{"compound": "AlAs2In4Sb3", "space_group": "Cm", "method": "PET-MAD-S 1.6+D3(BJ) (machine-learned potential)", "vL (polycrystal) [km/s]": 3.876, "polycrystalline transverse sound velocity [km/s]": 2.068, "θD^el [K]": 220.0}
{"compound": "AgNiPt2", "space_group": "R-3m", "method": "DFT (PBEsol)", "vL (polycrystal) [km/s]": 4.422, "polycrystalline transverse sound velocity [km/s]": 2.130, "θD^el [K]": 293.4}
{"compound": "CoNbSi", "space_group": "F-43m", "method": "MACE-MPA-0 (machine-learned potential)", "vL (polycrystal) [km/s]": 6.880, "polycrystalline transverse sound velocity [km/s]": 3.591, "θD^el [K]": 482.1}
{"compound": "Al4S3Se2Te", "space_group": "Cm", "method": "DFT (PBEsol)", "vL (polycrystal) [km/s]": 3.986, "polycrystalline transverse sound velocity [km/s]": 2.303, "θD^el [K]": 256.4}
{"compound": "H3Lu3SeTe2", "space_group": "R32", "method": "DFT (PBEsol)", "vL (polycrystal) [km/s]": 4.231, "polycrystalline transverse sound velocity [km/s]": 2.604, "θD^el [K]": 334.2}
{"compound": "GeSiSn3", "space_group": "Imma", "method": "r2SCAN meta-GGA", "vL (polycrystal) [km/s]": 4.346, "polycrystalline transverse sound velocity [km/s]": 2.523, "θD^el [K]": 270.3}
{"compound": "InLuPd6Sc3Y", "space_group": "Imm2", "method": "DFT (PBEsol)", "vL (polycrystal) [km/s]": 4.388, "polycrystalline transverse sound velocity [km/s]": 2.068, "θD^el [K]": 263.2}
{"compound": "Ba3CaSr2", "space_group": "Pm", "method": "HSE06 hybrid DFT", "vL (polycrystal) [km/s]": 2.438, "polycrystalline transverse sound velocity [km/s]": 1.390, "θD^el [K]": 117.4}
{"compound": "Fe3Ni6Pd", "space_group": "P2_1/m", "method": "DFT (PBEsol)", "vL (polycrystal) [km/s]": 5.901, "polycrystalline transverse sound velocity [km/s]": 2.993, "θD^el [K]": 447.5}
{"compound": "Ta4Cr3WN4", "space_group": "I4mm", "method": "DFT (PBEsol)", "vL (polycrystal) [km/s]": 6.482, "polycrystalline transverse sound velocity [km/s]": 3.695, "θD^el [K]": 546.2}
{"compound": "rock-salt KCl", "space_group": "Fm-3m", "method": "DFT-LDA", "vL (polycrystal) [km/s]": 4.259, "polycrystalline transverse sound velocity [km/s]": 2.313, "θD^el [K]": 252.9, "expt.": "longitudinal speed of sound 3.88 km/s (sylvite, isotropic polycrystal average), transverse speed of sound 2.18 km/s (sylvite, isotropic polycrystalline average), Debye temperature 230 K (low-temperature value)"}
{"compound": "Fe2Ni4Pt3", "space_group": "C2/m", "method": "r2SCAN meta-GGA", "vL (polycrystal) [km/s]": 4.821, "polycrystalline transverse sound velocity [km/s]": 2.357, "θD^el [K]": 338.4}
{"compound": "Co2MgZr", "space_group": "Fm-3m", "method": "PET-OMat-S (machine-learned potential)", "vL (polycrystal) [km/s]": 5.731, "polycrystalline transverse sound velocity [km/s]": 3.179, "θD^el [K]": 430.9}
{"compound": "half-Heusler BiCoZr", "method": "DFT (PBEsol)", "vL (polycrystal) [km/s]": 4.691, "polycrystalline transverse sound velocity [km/s]": 2.601, "θD^el [K]": 321.6, "expt.": "longitudinal speed of sound 4.613 km/s (polycrystal, 295 K, ultrasonic speeds of sound), transverse speed of sound 2.558 km/s (polycrystal, 295 K, ultrasonic speeds of sound), Debye temperature 314 K (polycrystal, 295 K, from elastic constants, ultrasonic speeds of sound)"}
{"compound": "Ga2La2SSeTe2", "space_group": "Pm", "method": "DFT (PBEsol)", "vL (polycrystal) [km/s]": 3.975, "polycrystalline transverse sound velocity [km/s]": 2.265, "θD^el [K]": 254.4}
{"compound": "CoNi3Pt2", "space_group": "Cm", "method": "DFT (PBEsol)", "vL (polycrystal) [km/s]": 5.267, "polycrystalline transverse sound velocity [km/s]": 2.808, "θD^el [K]": 405.7}
{"compound": "AgBrCl5Cs2Pb", "space_group": "I4", "method": "r2SCAN meta-GGA", "vL (polycrystal) [km/s]": 3.206, "polycrystalline transverse sound velocity [km/s]": 1.621, "θD^el [K]": 171.0}
{"compound": "rocksalt mercuric telluride", "method": "PET-OMat-S (machine-learned potential)", "vL (polycrystal) [km/s]": 2.858, "polycrystalline transverse sound velocity [km/s]": 1.417, "θD^el [K]": 154.0, "expt.": "HgTe (F-43m): longitudinal speed of sound 2.76 km/s (298 K), Debye temperature 141.5 K"}
{"compound": "Ca2PdPtIn", "space_group": "C2", "method": "DFT (PBEsol)", "vL (polycrystal) [km/s]": 3.848, "polycrystalline transverse sound velocity [km/s]": 1.984, "θD^el [K]": 235.3}
{"compound": "CoCu3Se4", "space_group": "P-43m", "method": "MACE-MPA-0 (machine-learned potential)", "vL (polycrystal) [km/s]": 2.883, "polycrystalline transverse sound velocity [km/s]": 1.634, "θD^el [K]": 193.4}
{"compound": "LaNa2STe3Y", "space_group": "Pm", "method": "DFT (PBEsol)", "vL (polycrystal) [km/s]": 3.330, "polycrystalline transverse sound velocity [km/s]": 1.948, "θD^el [K]": 206.8}
{"compound": "barium monoxide (BaO)", "space_group": "F-43m", "method": "DFT-LDA", "vL (polycrystal) [km/s]": 3.690, "polycrystalline transverse sound velocity [km/s]": 1.330, "θD^el [K]": 155.1, "expt.": "BaO (rock salt, Fm-3m): longitudinal speed of sound 4.528 km/s (296 K, adiabatic, Hill average of single-crystal constants, ultrasonic pulse), transverse speed of sound 2.436 km/s (single crystal, 298 K, Hill average from single-crystal constants, ultrasonic pulse), Debye temperature 290.9 K (298 K, from elastic constants, Hill average of single-crystal elastic constants, ultrasonic pulse)"}
{"compound": "AuCrPd3", "space_group": "C2/c", "method": "DFT (PBEsol)", "remark": "not the ground state", "vL (polycrystal) [km/s]": 4.446, "polycrystalline transverse sound velocity [km/s]": 2.073, "θD^el [K]": 282.8}
{"compound": "Co5Cr", "space_group": "C2/m", "method": "DFT (PBEsol)", "remark": "doubtful", "vL (polycrystal) [km/s]": 6.545, "polycrystalline transverse sound velocity [km/s]": 3.782, "θD^el [K]": 574.4}